First-principles data

r²SCAN gives the (100) surface plane of zirconia (space group #29) (t_film = 10.5 Å) a theoretical band gap Eg of 4.0 eV. When bulk ZrO2 (phase not stated) is measured, the band gap is 5.68 eV.
LDA gives La₃YSc₄O₁₂ (space group #6) a theoretical band gap Eg of 4.1 eV.
HSE06@PBE gives the (11-20) surface of CaMgS2 (space group R-3m) (7.7 Å film) a theoretical band gap Eg of 3.3 eV.
rSCAN predicts that a (001) film of FeCo3 (about 8 Å thick ({111} on the underlying cubic axes), with Cu for the outermost Fe) has a theoretical band gap Eg of 0.0 eV.
HSE06@PBE predicts that the (010) surface of GaAl2PAs2 (space group Imm2) (6.0 Å film) has a theoretical band gap Eg of 1.1 eV.
PBE gives RhAuPb₄ (space group #97) a theoretical band gap Eg of 0.0 eV.
HSE06 predicts that a nanosheet of ordered AlTe₀.₅Se₀.₅ (space group #160) (number of layers: 2) has a theoretical band gap Eg of 2.1 eV.
HSE06 predicts that the (001) surface of RuPdSi2 (space group P21) (9.4 Å film) has a theoretical band gap Eg of 0.0 eV.
PBEsol0 gives the (112̄0) surface plane of ordered Si₀.₅Ge₀.₅ (space group #187) (5.9 Å thick hydrogen-passivated film) a theoretical band gap Eg of 3.3 eV. Experimentally, Si0.5Ge0.5 (alloy, amorphous) has an optical gap of 1.45 eV (film, hydrogenated a-Si,Ge:H, about 50 at.% Ge, glow discharge, Tauc plot).
SCAN predicts that a sheet of PbSnO2 (space group P4/nmm) (4 layers) has a theoretical band gap Eg of 0.9 eV.
HSE06@PBE predicts that the (110) surface plane of Li₂ClF (space group #123) (t_film = 4.8 Å) (remark: doubtful: the cells may differ in a second way, such as a distortion that only some of them made, so their differences needn't come from the stated change) has a theoretical band gap Eg of 7.8 eV.
PBEsol gives the (010) surface of InGaAl2N4 (space group Cm) (8.1 Å film) a theoretical band gap Eg of 1.5 eV.
PBEsol predicts that tetraindium tritelluride (space group #166) has a theoretical band gap Eg of 0.0 eV. In experiments on In4Te3 (Pnnm), the band gap is 0.48 eV.
LDA gives the (110) surface plane of ordered Sr₀.₅Ca₀.₅Te (space group #123) (t_film = 16.2 Å) a theoretical band gap Eg of 1.7 eV.
revTPSS gives HfTi₂GeO₈ (space group #21) a theoretical band gap Eg of 2.6 eV.
PBE predicts that Mo₃Al₃Si₂Ge (space group #5) has a theoretical band gap Eg of 0.0 eV.
SCAN predicts that Ga₃FeO₆ (space group #146) has a theoretical band gap Eg of 1.6 eV. In the lab, Ga1.5Fe0.5O3 (alloy, C2/m) shows a band gap of 2.78 eV (film, doped, optical transmission).
HSEsol gives 2H-silicon carbide (space group #186) a theoretical band gap Eg of 3.1 eV. When it is measured, the band gap is 3.2 eV (2H).
PBE+D3(BJ) predicts that a sheet of GeAsSe (space group Pnna) (2 layers) has a theoretical band gap Eg of 1.6 eV.
HSE06@PBE gives ordered Sn₀.₅Si₀.₅O₂ (space group #7) a theoretical band gap Eg of 4.7 eV.
PBEsol gives Y4O4BrCl3 (space group I4mm) a theoretical band gap Eg of 4.7 eV.
PBE0 predicts that ordered Ba₀.₅Sr₀.₅Zr₀.₅Ti₀.₅O₃ (space group #216) has a theoretical band gap Eg of 4.7 eV.
r²SCAN predicts that Li₂SbAsO₆ (space group #146) has a theoretical band gap Eg of 4.0 eV.
HSE03 gives the (001) surface plane of orthorhombic barium fluoride (space group #62) (t_film = 16.0 Å) a theoretical band gap Eg of 7.3 eV. In the lab, bulk BaF2 (Fm-3m) shows a band gap of 10.5 eV.
LDA predicts that the (001) surface of Ti (space group Fm-3m) (10.3 Å film) has a theoretical band gap Eg of 0.0 eV. As measured, bulk Ti (P63/mmc) has a band gap of 0 eV (a metal, no gap).
HSE06@PBE gives the (110) surface plane of CsCl-type cesium auride (t_film = 12.4 Å) a theoretical band gap Eg of 1.7 eV. In the lab, bulk CsAu (Pm-3m) shows a band gap of 2.5 eV.
LDA gives YScAl₂N₄ (space group #25) a theoretical band gap Eg of 0.7 eV.
PBE predicts that the (100) surface plane of MnP-type iridium monosilicide (space group #62) (t_film = 5.5 Å) has a theoretical band gap Eg of 0.0 eV.
PBE+D3(BJ) predicts that BiSbSe₂Te (space group #12) has a theoretical band gap Eg of 0.3 eV. Experimentally, BiSbSe2Te (tetradymite solid solution, R-3m) has a band gap of 0.3 eV (77 K, scanning tunneling spectroscopy).
HSE06 predicts that ScInSi₂O₇ (space group #5) has a theoretical band gap Eg of 5.3 eV.
HSE06@PBE gives the (10-10) surface of wurtzite AlN (space group P63mc) (13.5 Å film) a theoretical band gap Eg of 3.9 eV. When bulk AlN (wurtzite, P63mc) is measured, the band gap is 6.2 eV (298 K).
HSE06 gives a nanosheet of ScSbSe₂Te (space group #160) (1 ML) a theoretical band gap Eg of 1.7 eV.